Calculated properties

crystal	space group	system	functional	remark	result	lab value
tetragonal intermetallic PtAu2Zn	I-4m2	-	HSE06 hybrid DFT	-	volume per atom 16.1 Å^3/atom	-
orthorhombic scandium aluminum silver selenide Sc2Al3AgSe8	Imm2	-	DFT (PBEsol)	-	shear sound speed (polycrystalline) 2.125 km s⁻¹; Debye characteristic temperature from elastic data 251.3 K	-
orthorhombic intermetallic SrCd2InSn	Fmm2	-	DFT (PBEsol)	-	mean density of states in a window of roughly ±0.4 eV centred on EF 0.253 states/eV per atom; maximum phonon frequency at Γ (simulation cell) 186.0 cm-1	-
rhombohedral indium gold phosphide In2Au3P5	R3m	-	DFT (PBEsol)	without LO-TO splitting	highest-frequency Γ mode without LO–TO splitting 305 cm-1	-
In3AlPAs3	R3m	-1.5% uniaxial strain along [1-100]	HSE06 hybrid DFT	-	volume per atom 26.1 Å^3/atom	-
tetragonal intermetallic Sc3FeRh2	P4/mmm	-	DFT (PBEsol)	-	mean density of states in a window of roughly ±0.2 eV centred on EF 0.744 states/eV per atom; electron spin polarization in an energy window around EF -29.99 %; Hill-averaged shear modulus GH 59.42 GPa; isotropic Young's modulus in the Voigt–Reuss–Hill (VRH) scheme 156.4 GPa; c11 235.4 GPa; c12 100.1 GPa	-
tetragonal intermetallic ZrNi2Cu	I4/mmm	-	r2SCAN-L	-	formation enthalpy -0.31 eV/atom	-
tetragonal zirconium chromium nitride ZrCrN	P4/nmm	-	r2SCAN meta-GGA	doubtful	lowest q = 0 optical phonon frequency ν_opt (minus sign if imaginary) 109.0 cm-1	-
tetragonal Sr3Sc2O5S	P4/mmm	-	AM05	-	volume per atom 16.1 Å^3/atom	-
rhombohedral cadmium iron silicide Cd2Fe3Si	R-3m	-	r2SCAN meta-GGA	without LO-TO splitting	highest-frequency Γ mode without LO–TO splitting 414 cm-1	-
CsNaCdSe2	I-4m2	-	PBEsol+D3	-	computed minimum vertical band gap 1.318 eV	-
monoclinic TaNb3B3C	Cm	-	DFT (PBEsol)	-	mean density of states in a window of roughly ±0.4 eV centred on EF 0.323 states/eV per atom; Hill-averaged shear modulus GH 184.0 GPa; isotropic Young's modulus in the Voigt–Reuss–Hill (VRH) scheme 456.1 GPa; maximum phonon frequency at Γ (simulation cell) 643.3 cm-1; ν_VRH 0.240; aggregate compressional wave velocity VP 7.499 km s⁻¹	-
spinel magnesium orthogermanate	-	-	vdW-DF2	-	volume per atom 10.7 Å^3/atom	volume = 10.01 Å³/atom (diffraction)
trigonal SnGe12Si3	P3m1	(0001) in-plane biaxial strain of -3%	r2SCAN+SOC	-	computed band gap 0.00 eV	-
cubic sodium lithium silver antimonide NaLiAgSb	F-43m	-	DFT-LDA	without LO-TO splitting	highest-frequency Γ mode without LO–TO splitting 278 cm-1	-
NiCu	Pm-3m	-	r2SCAN meta-GGA	-	mean density of states in a window of roughly ±0.2 eV centred on EF 1.385 states/eV per atom; ⟨vF⟩ 2.059 10⁵ m/s; electron spin polarization in an energy window around EF -70.12 %; largest on-site spin moment 0.235 Bohr magnetons	-
orthorhombic intermetallic W2IrNi	Pmm2	-1.5% uniaxial deformation along [100]	r2SCAN meta-GGA	-	volume per atom 14.0 Å^3/atom	-
spinel ZnGa2O4	Fd-3m	-	LC-ωPBE	-	computed band gap 9.88 eV	-
monoclinic RbAgTl2BrCl3	Pm	keeping the RbKTl2BrCl3 lattice	HSE06 hybrid DFT	-	computed band gap 3.62 eV	-
orthorhombic tantalum vanadium nitride TaVN2	Pmn2_1	-	PET-MAD-S 1.6 (machine-learned potential)	doubtful: the cell is unstable against strain in DFT	bulk modulus B0 227 GPa	-
tetragonal Mg5SeTe4	I-4m2	-	MACE-MPA-0 (machine-learned potential)	-	lowest q = 0 optical phonon frequency ν_opt (minus sign if imaginary) 38.18 cm-1	-
tetragonal intermetallic Fe2Mn5CoAl4	I4mm	-	r2SCAN meta-GGA	-	volume per atom 13.2 Å^3/atom	-
orthorhombic calcium metaborate	Cccm	-	PBEsol+D3(BJ)	doubtful: it includes the strain energy of another functional's geometry	formation enthalpy -2.79 eV/atom	CaB2O4 (orthorhombic, Pbcn): formation enthalpy = -3.007 eV/atom
triclinic cadmium magnesium zinc sulfide Cd2Mg3ZnS6	P1	-	HSE06 hybrid DFT	-	formation enthalpy -1.21 eV/atom	-
Heusler TiCo2Sn	Fm-3m	-	PBEsol+SOC	-	mean density of states in a window of roughly ±0.2 eV centred on EF 0.386 states/eV per atom; largest on-site spin moment 1.039 Bohr magnetons; magnitude of the largest atomic orbital magnetic moment 0.039 Bohr magnetons	ordered moment = 1.03 μB (for Co, Moment per Co)
orthorhombic LuScS2F2	Imma	-	SevenNet-0+D3(BJ) (machine-learned potential)	-	shear sound speed (polycrystalline) 2.668 km s⁻¹; Debye characteristic temperature from elastic data 366.8 K	-
HfTiO4	I41md	+1.2% uniaxial strain along [001]	HSE06+BSE	-	lowest direct exciton binding energy 0.586 eV; EX (lowest bright state) 3.541 eV; refractive index at 589 nm including excitonic effects 2.395	HfTiO4 (orthorhombic, Pbcn): refractive index = 2.2 (film, at 550 nm, annealed, XPS Hf:Ti 0.38:0.62)
tetragonal Rb2SeI4	I4/mmm	-	HSE06 hybrid DFT	-	computed minimum vertical band gap 2.605 eV; direction-averaged hole mass mh (harmonic mean) 3.953 m0; Hill-averaged shear modulus GH 4.06 GPa; isotropic Young's modulus in the Voigt–Reuss–Hill (VRH) scheme 10.27 GPa; c11 15.14 GPa; c12 3.26 GPa	-
3R-tungsten(IV) sulfide	-	+2.4% uniaxial deformation along [1-100]	GFN1-xTB (tight binding)	doubtful: it relaxed to a cell whose proportions differ from the given one's by over 8%	volume per atom 17.2 Å^3/atom	unstrained WS2 (R3m): volume = 17.74 Å³/atom (diffraction)
Zn4As2IBr	I-4	-0.8% biaxial strain in the (100) plane	MACE-MPA-0 (machine-learned potential)	-	volume per atom 27.3 Å^3/atom	-
In3Al2P2As3	R3m	+0.5% biaxial strain in the (0001) plane	GFN1-xTB (tight binding)	-	volume per atom 24.8 Å^3/atom	-
LaSn2	P-3m1	on the lattice of SrSn2	DFT (PBEsol)	-	mean nearest-neighbour (NN) spacing 3.049 Å; La-site bond length averaged over the 6 nearest neighbours 3.334 Å	-